First-principles data

Formula & Symmetry & experiment & Method & Cell volume per atom [Å³/atom] \\
\hline
Sr$_3$Cr$_2$O$_8$ & R$\bar{3}$m & volume 13.89 Å³/atom (diffraction) & r2SCAN0 & 13.6 \\
zinc selenite & Pbca & volume 13.40 Å³/atom (diffraction) & HSE & 13.9 \\
C15 LaRh$_2$ & Fd$\bar{3}$m & volume 18.49 Å³/atom (diffraction) & rev-vdW-DF2 & 18.6 \\
Re$_3$B & Cmcm & volume 12.21 Å³/atom (diffraction) & r²SCAN & 12.3 \\
pyrochlore yttrium dititanate & - & volume 11.70 Å³/atom (293 K, diffraction) & vdW-DF3-opt2 & 11.7 \\
CoS2 & Pa-3 & volume 14.16 Å³/atom (295 K, diffraction) & r2SCAN+D3 & 13.8 \\
rubidium hexafluorozirconate & P$\bar{3}$m1 & volume 17.60 Å³/atom (diffraction) & BLYP & 19.4 \\
rhombohedral SbI3 & R-3 & volume 42.20 Å³/atom (diffraction) & r2SCAN+rVV10 & 41.2 \\